compound; symmetry; case; theory; remark; result; measured
Fe₂CoPd; P4/mmm; (110) facet, film 7.8 angstroms in thickness; DFT-PBE; doubtful; spin polarisation near the Fermi level -53.97 %; -
ordered Mg₀.₈Zn₀.₂O; C2/m; -; DFT-PBE; doubtful: it includes the strain energy of another functional's geometry; formation energy -2.27 eV/atom; -
CuSn4; Ccce; (110) surface, 8.3 Å film; DFT-PBEsol; doubtful; density of states within about 0.2 eV of the Fermi level 0.402 states/eV per atom; -
C; -; Si substituting for C in a sheet, 5.56% Si; LAK; doubtful; electron affinity 4.02 eV; -
Cd3In2SnO8; Cm; -; DFT-PBEsol; doubtful: the gap is so narrow that the bands may be crossed or inverted; calculated band gap 0.09 eV; -
Ga₂AlPAs₂; Imm2; -; PET-MAD-S 1.6 (machine-learned potential); -; bulk modulus 69 GPa; -
Al₂Cu; C2/m; (100) facet, film 4.0 angstroms in thickness; DFT-PBEsol; -; work function 4.37 eV; -
Ga₂AlN₃; P6₃mc; Zn_Ga (site 2 of 2), site fraction 1/16; DFT-PBEsol; -; "calculated widest gap near the Fermi level 2.268 eV; calculated gap between filled and empty levels 0.000 eV"; Ga2AlN3 (alloy, P63mc): band gap = 4.09 eV (film, photoluminescence peak)
cubic CaSnO₃; -; K_Ca, site fraction 1/8; SevenNet-l3i5 (machine-learned potential); -; substitution energy 2.72 eV; -
AlBNAs; R3m; (112̄0) facet, film 6.5 angstroms in thickness; HSE06@PBE; -; electron affinity 3.40 eV; -
SnHfO₄; Cmmm; V_O× (next to 2 Hf and 1 Sn), 24-atom supercell; DFT-PBEsol; -; "mean outward shift of the defect site's first shell of neighbours -0.118 Å; largest shift of a host atom 0.657 Å"; -
Pd₃Ni; C2/c; (001) facet, film 8.8 angstroms in thickness; vdW-DF-cx; -; "density of states within about 0.2 eV of the Fermi level 1.716 states/eV per atom; spin polarisation near the Fermi level -61.26 %; largest spin moment on one atom 0.944 μB"; -